DFT results

When BiAlO3 in Cm is calculated with MACE-MPA-0 (machine-learned potential), the volume is 13 Å³/atom.
We ran DFT (PBEsol) on ilmenite sodium metaantimonate (remark: doubtful) and found that its hole mass (harmonic mean over directions) is 4.422 m_e.
When PdCuSnBi in P3m1 is calculated with MACE-MPA-0 (machine-learned potential), the elastic constant C44 is 29.45 GPa, the Poisson's ratio (Hill average) is 0.369, the longitudinal speed of sound in a polycrystal is 3.247 km/s, the transverse speed of sound in a polycrystal is 1.480 km/s and the elastic Debye temperature is 179.2 K.
When a 2D form of Sb2Se2Te (+3% in-plane biaxial strain) is calculated with SevenNet-0 (machine-learned potential), the energy relative to the unstrained cell is 8.710 meV/atom and the mean in-plane stress, positive in tension is 1.449 N/m.
When AlYO3 in P3m1 is calculated with SevenNet-0 (machine-learned potential), the volume is 13 Å³/atom. In experiments on AlYO3 (P63/mmc), the volume is 12.34 Å³/atom (diffraction).
We ran r2SCAN+D4 on SbAl5PAs5 in Cm and found that its mean electron effective mass is 0.34 m_e.
We ran DFT (PBE) on Zr2NiAuIn in Cmmm (shear strain of +3.6% between the [001] and [010] directions) and found that its density of states within about 0.2 eV of the Fermi level is 0.590 states/eV per atom.
When Bi2Te3-type In2Te3 in R-3m (on the lattice of Sb2Te3) is calculated with HSEsol, the calculated band gap is 0.0 eV. In experiments on unstrained In2Te3 (α, F-43m), the band gap is 1.1 eV (298 K).
When Al6P5As in P3m1 (at 3 GPa) is calculated with rSCAN, the hole mass (harmonic mean over directions) is 0.414 m_e.
We ran AM05 on lanthanum hexaboride in Pm-3m and found that its bulk modulus is 180 GPa. In experiments on it, the bulk modulus is 173 GPa (CaB6 type).
We ran B3LYP on B4 magnesium monoxide and found that its calculated band gap is 5.6 eV. As measured, MgO (phase not stated) has a band gap of 7.8 eV (bulk value, approximate).
When Bi2Te2Se in R3m (uniaxial strain ∥ [1-100]: -1.6%) is calculated with PET-OMat-S+D3(BJ) (machine-learned potential), the volume is 32 Å³/atom.
We ran DFT (PBEsol) on NbAgSi2 in P4/nmm and found that its formation energy is -0.3 eV/atom.
When ordered Ge0.25Si0.75 in P3m1 is calculated with DFT (PBEsol), the volume is 21 Å³/atom.
We ran revPBE on ScNbFe4 in P-6m2 and found that its density of states within about 0.4 eV of the Fermi level is 0.986 states/eV per atom, its spin polarisation near the Fermi level is -1.98 % and its largest spin moment on one atom is 1.845 μB.
When Zn2PCl in P3m1 (+3% biaxial strain parallel to (0001), zero out-of-plane strain) is calculated with PBE+D3(BJ), the mean distance to the nearest neighbour is 2.373 Å, the shortest distance from Zn to its first shell of neighbours is 2.264 Å and the longest distance from Zn to its first shell of neighbours is 2.601 Å.